Calculated properties

formula & space group & system & theory & result & measured \\
\hline
rhombohedral KFrI$_{2}$ & R$\bar{3}$m & ε$_{biax}$ = +3% in the (0001) plane & PBEsol & calculated minimum direct band gap 3.480 eV & - \\
calcium ferrite-type strontium indate & - & ε$_{biax}$ = -1% in the (010) plane & MGGAC & calculated minimum direct band gap 3.053 eV & unstrained SrIn2O4 (tunnel structure, Pnma): band gap = 3.6 eV \\
tetragonal RbKMg$_2$Sb$_2$ & P4mm, tetragonal & - & DD-RSH-CAM & calculated minimum direct band gap 1.882 eV & - \\
Li2CdSiSe2STe & Cm & +2.4% biaxial strain in the (001) plane, other dimensions held & TASK & calculated minimum direct band gap 2.911 eV & - \\
Zn4As2IBr & I-4 & -0.8% biaxial strain in the (100) plane & evGW0@r2SCAN & calculated minimum direct band gap 2.500 eV & - \\
triclinic AsCl$_{2}$Br & P1 & pressure: 4 GPa & HSE06+D3 & calculated minimum direct band gap 2.662 eV & - \\
monoclinic AgLa$_{3}$O$_{6}$ & P2/m & - & HSE06 & calculated minimum direct band gap 2.615 eV; harmonic average of the effective mass of holes over crystal directions 3.107 m_0 & - \\
Sr2As2O2S3 & C2/m & - & optB86b-vdW & calculated minimum direct band gap 1.398 eV & - \\
rhombohedral Al$_{4}$InSb$_{4}$As & R3m & - & r2SCANh & calculated minimum direct band gap 0.681 eV & - \\
monoclinic ScInCu$_{2}$O$_{4}$ & C2/m & - & HSE06 & calculated minimum direct band gap 2.715 eV & - \\
4H-zinc sulfide & - & [0001] axis strained by +1.6%, remaining dimensions unchanged & HSE12 & calculated minimum direct band gap 3.695 eV & unstrained ZnS (4H, P63mc): band gap = 3.85 eV \\
Rb2AuH5 & I4mm & +3.6% biaxial strain in the (001) plane, other dimensions held & HISS+SOC & calculated minimum direct band gap 2.955 eV; total energy per atom referenced to zero strain 4.515 meV per atom; ⟨σ$_{∥}$⟩ (tension positive) 0.940 GPa & - \\
trigonal HgYCsBr$_{6}$ & P312 & pressure: 1 GPa & GW (G0W0 from PBE) & calculated minimum direct band gap 3.693 eV & - \\
rhombohedral ZnHgCd$_{2}$S$_{4}$ & R3m & - & GW (G0W0 from r2SCAN) & calculated minimum direct band gap 1.489 eV & - \\
monoclinic As$_{2}$SSe$_{2}$ & C2/m & - & GW (G0W0 from r2SCAN) & calculated minimum direct band gap 1.241 eV & - \\
cubic gallium antimonate & F$\bar{4}$3m & - & HSE06 & calculated minimum direct band gap 3.949 eV & - \\
PbCdSnS3 & P3m1 & +0.75% biaxial strain in the (0001) plane & HSE06 & calculated minimum direct band gap 0.918 eV; total energy per atom referenced to zero strain 0.806 meV per atom; ⟨σ$_{∥}$⟩ (tension positive) 0.726 GPa & - \\
zinc-blende CdTe & F-43m & - & DD-RSH-CAM+SOC & calculated minimum direct band gap 1.503 eV & band gap = 1.44 eV (cubic, direct) \\
triclinic SnAgI$_{3}$ & P1 & - & HSE06 & calculated minimum direct band gap 2.126 eV & - \\
tetragonal BiTlLi$_{2}$O$_{4}$ & I$\bar{4}$2m & - & HSE06 & calculated minimum direct band gap 2.858 eV; harmonic average of the effective mass of holes over crystal directions 0.967 m_0; stiffness matrix element C11 179.0 GPa; stiffness matrix element C12 67.04 GPa; stiffness matrix element C13 58.25 GPa; stiffness matrix element C33 46.61 GPa & - \\
orthorhombic AlK$_{3}$P$_{2}$ & Ibam & - & DSH & calculated minimum direct band gap 2.049 eV & - \\
Ga2Te5 & I4/m & +2.4% biaxial strain in the (001) plane & HSE06 & calculated minimum direct band gap 1.846 eV & Ga2Te5 (I4/m): smallest direct gap = 1.36 eV (film, optical absorption corrected for scattering) \\
trirutile magnesium tantalate & - & [110] axis strained by +1.6%, remaining dimensions unchanged & DD-RSH-CAM & calculated minimum direct band gap 5.485 eV & MgTa2O6 (P42/mnm): optical gap = 4.28 eV (at an unstated temperature, from the absorption edge in transmission, on a single crystal) \\
tetragonal AlHg$_{2}$CuTe$_{4}$ & I$\bar{4}$ & - & mBEEF & calculated minimum direct band gap 0.339 eV & - \\